DFT results

Task: estimate the HSE06 result for LaAgS (P4/nmm) (remark: doubtful: it includes the strain energy of another functional's geometry).
Answer: enthalpy of formation -1.1 eV atom⁻¹

In experiments on Mn2AlB2 (Cmmm), the band gap is 0 eV (metallic, no gap).
Q: What does PBEsol give for Mn2AlB2 MAB phase (uud state)?
A: The theoretical bandgap is 0.0 eV.

Q: What does r2SCAN give for TiMoCo6 (P-6m2)?
A: The electronic DOS in a window of about ±0.2 eV centered on the Fermi energy is 0.799 states/eV per atom.

Measurements on MgS (cubic, Fm-3m) find a formation enthalpy of -345.6 kJ/mol (298 K).
Task: estimate the vdW-DF3-opt2 result for wurtzite MgS (initialized in the wurtzite phase).
Answer: enthalpy of formation -1.6 eV atom⁻¹

Task: estimate the PET-OMat-S (machine-learned potential) result for Ag3CuAl4 (Pmmm).
Answer: enthalpy of formation 0.0 eV atom⁻¹

Task: estimate the PBEsol result for Ba2Sr4N3H3 (C2/m).
Answer: V/N 20 Å³ per atom

Q: What does PBEsol give for Fe3Co3Ni2 (Immm)?
A: The net spin moment is 1.8 μB/atom.

Task: estimate the r2SCAN result for Ti4Co3IrBi4 (P-43m).
Answer: enthalpy of formation -0.4 eV atom⁻¹

Task: estimate the MACE-MPA-0 (machine-learned potential) result for Ca3LaPd4 (P4/mmm) (remark: without LO-TO splitting).
Answer: top zone-centre optical mode 203 cm⁻¹

Task: estimate the HSE06 result for L10 FeAu.
Answer: net spin moment 1.6 μB/atom

Task: estimate the SevenNet-l3i5 (machine-learned potential) result for SnGeS2 (P4/mmm).
Answer: shear modulus (VRH average) 27.79 GPa, modulus of elasticity (Hill average) 72.15 GPa, elastic stiffness constant C11 95.59 GPa, elastic stiffness constant C12 63.66 GPa, elastic stiffness constant C13 20.83 GPa and elastic stiffness constant C33 134.3 GPa

Q: What does r2SCAN give for Cd2Hg2SSe3 (P3m1)?
A: The V/N is 28 Å³ per atom.

Task: estimate the MACE-MPA-0 (machine-learned potential) result for Ru3Ni7 (C2/m).
Answer: shear modulus (VRH average) 98.94 GPa, modulus of elasticity (Hill average) 258.5 GPa, Poisson's ratio (Voigt–Reuss–Hill average) 0.306, polycrystalline P-wave velocity 5.973 km s⁻¹, polycrystalline transverse sound velocity 3.158 km s⁻¹ and elastic Debye temperature θD 459.7 K

Task: estimate the PET-OMat-S (machine-learned potential) result for RbKAgAs (P2_1/m) (remark: without LO-TO splitting).
Answer: top zone-centre optical mode 205 cm⁻¹

Task: estimate the PBEsol result for Ca2Fe2Cu (Immm) (remark: not the ground state).
Answer: min. optical phonon freq. at Γ (imag. as negative) 110.4 cm⁻¹

Q: What does HSE06 give for CaInPb (P63/mmc) (at 2 GPa)?
A: The theoretical bandgap is 0.0 eV.

Q: What does PBEsol give for ScPdSn (P-62m) (+1% uniaxial strain along [0001])?
A: The V/N is 19 Å³ per atom.

Task: estimate the PBEsol result for YRh2P2 (P4/nmm).
Answer: V/N 16 Å³ per atom

Task: estimate the HSE03+SOC result for C16H8F4I2N2O2 (P-1).
Answer: theoretical minimum vertical band gap 2.578 eV and hole conductivity effective mass (directional harmonic mean) 1.572 m0

Task: estimate the r2SCAN result for BaLaFeRuO6 (I-4).
Answer: V/N 13 Å³ per atom

Task: estimate the rev-vdW-DF2 result for SrBi2O4 (C2/m) ((100)-plane biaxial strain: -2%).
Answer: energy relative to the unstrained structure 4.066 meV atom⁻¹ and average in-plane stress (σxx + σyy)/2 (tensile > 0) -1.559 GPa

Task: estimate the optB88-vdW result for HfNbSiGe (P21/m).
Answer: V/N 17 Å³ per atom

Task: estimate the HISS result for MoRu3Ni2 (Amm2) (+1% [100] uniaxial strain).
Answer: theoretical bandgap 0.0 eV

Q: What does LDA (VWN) give for GaSnBi2 (Fm-3m)?
A: The electronic DOS in a window of about ±0.2 eV centered on the Fermi energy is 0.662 states/eV per atom.

Q: What does LDA give for CdBi2S4 (R-3m)?
A: The enthalpy of formation is -0.6 eV atom⁻¹.

Task: estimate the LDA result for YPd2Zn (Pmma).
Answer: electronic DOS in a window of about ±0.2 eV centered on the Fermi energy 0.467 states/eV per atom

Q: What does PBEsol give for In4N2AsSb (P-4m2) (remark: doubtful)?
A: The reflectivity R(λ = 589 nm) is 27.39 % and the n(589 nm) is 2.875.

Task: estimate the r²SCAN-L result for D024 TiPt3 (+2% (0001) biaxial strain, out-of-plane dimension fixed) (remark: doubtful: the average over energy may be far from the value at the Fermi level itself, and can even change the other way).
Answer: electronic DOS in a window of about ±0.4 eV centered on the Fermi energy 0.608 states/eV per atom

Q: What does PBEsol give for Tl4MnSnF12 (R-3m) ((0001)-plane biaxial strain: -0.5%)?
A: The net spin moment is 0.2 μB/atom.

Task: estimate the HSE06+BSE result for C4H5Br3O3 (P-1) (at 6 GPa).
Answer: binding energy of the first direct exciton 1.121 eV, lowest bright exciton energy 3.596 eV and refractive index at 589 nm including excitonic effects 2.051

Q: What does HSEsol give for Ni4In2SnSb (Pm)?
A: The theoretical bandgap is 0.0 eV.

Task: estimate the PBEsol result for ScPt2Ga7 (I4/mmm) ((110)-plane biaxial strain: -2.4%) (remark: doubtful).
Answer: energy relative to the unstrained structure 9.096 meV atom⁻¹